NaCl-type samarium monosulfide, 4f electrons not frozen in the core
functional: r2SCAN+rVV10
longitudinal elastic wave velocity: 4.37 km s⁻¹
v$_T$: 2.65 km s⁻¹
Debye temperature (Θ$_D$): 293 K
observed: longitudinal speed of sound 4171 m/s (NaCl type, polycrystal), transverse speed of sound 2533 m/s (NaCl type, polycrystal), Debye temperature 268 K (NaCl structure, from elastic constants)

cerium hexaboride (Pm$\bar{3}$m)
functional: AM05
longitudinal elastic wave velocity: 8.26 km s⁻¹
v$_T$: 4.93 km s⁻¹
Debye temperature (Θ$_D$): 729 K
observed: Debye temperature 390 K

lutetium nickel borocarbide (I4/mmm)
functional: BLYP
longitudinal elastic wave velocity: 5.65 km s⁻¹
v$_T$: 2.88 km s⁻¹
Debye temperature (Θ$_D$): 427 K
observed: Debye temperature 360 K (calorimetric, specific heat)

BaSn$_5$ (P6/mmm)
functional: DFT (LDA)
longitudinal elastic wave velocity: 3.16 km s⁻¹
v$_T$: 1.64 km s⁻¹
Debye temperature (Θ$_D$): 178 K
observed: Debye temperature 182.5 K (hexagonal, AlB2-derived variant, single crystal, calorimetric, relaxation heat capacity)

β-brass (CuZn) (Pm$\bar{3}$m)
functional: DFT-PBEsol
longitudinal elastic wave velocity: 4.65 km s⁻¹
v$_T$: 2.07 km s⁻¹
Debye temperature (Θ$_D$): 263 K
observed: Debye temperature 249 K (β' (CsCl type), from Mössbauer recoilless fraction, about 49 at.% Zn, 67Zn Mössbauer recoilless fraction)

grossular garnet Ca$_3$Al$_2$Si$_3$O$_{12}$
functional: AM05
longitudinal elastic wave velocity: 9.02 km s⁻¹
v$_T$: 5.29 km s⁻¹
Debye temperature (Θ$_D$): 799 K
observed: longitudinal speed of sound 9.31 km/s (grossular, 298 K, Voigt-Reuss-Hill average), transverse speed of sound 5.453 km/s (grossular garnet, 300 K, isotropic average from elastic moduli), Debye temperature 824 K (grossular garnet, 300 K)

BaMn$_2$Sb$_2$ (I4/mmm)
functional: DFT-PBE
longitudinal elastic wave velocity: 3.29 km s⁻¹
v$_T$: 1.81 km s⁻¹
Debye temperature (Θ$_D$): 198 K
observed: Debye temperature 202 K (tetragonal ThCr2Si2-type, calorimetric, heat capacity)

YbIn$_3$ (Pm$\bar{3}$m)
functional: BLYP
longitudinal elastic wave velocity: 2.52 km s⁻¹
v$_T$: 1.36 km s⁻¹
Debye temperature (Θ$_D$): 149 K

rhombohedral boron carbide
functional: BEEF-vdW
longitudinal elastic wave velocity: 13.7 km s⁻¹
v$_T$: 8.53 km s⁻¹
Debye temperature (Θ$_D$): 1429 K
observed: longitudinal speed of sound 13.49 km/s (ceramic, hot pressed, 99.5% dense, ultrasonic), transverse speed of sound 8.77 km/s (ceramic, 298 K, hot-pressed, 97% purity, about 99% dense, unstressed, ultrasonic pulse-echo), Debye temperature 1300 K (rhombohedral)

LuNiSi3 (Cmmm)
functional: optB86b-vdW
longitudinal elastic wave velocity: 6.01 km s⁻¹
v$_T$: 3.57 km s⁻¹
Debye temperature (Θ$_D$): 468 K

NaCl-type sodium iodide
functional: PBE+D3
longitudinal elastic wave velocity: 2.92 km s⁻¹
v$_T$: 1.65 km s⁻¹
Debye temperature (Θ$_D$): 169 K
observed: longitudinal speed of sound 2.72 km/s (298 K), transverse speed of sound 1.518 km/s (NaCl structure, polycrystal, derived from elastic constants and density, VRH average), Debye temperature 164 K (calorimetric, near 0 K, from T^3 law)

bcc vanadium
functional: revPBE
longitudinal elastic wave velocity: 6.02 km s⁻¹
v$_T$: 2.41 km s⁻¹
Debye temperature (Θ$_D$): 335 K
observed: longitudinal speed of sound 6000 m/s (bcc), transverse speed of sound 2.78 km/s (polycrystal, 293 K), Debye temperature 390 K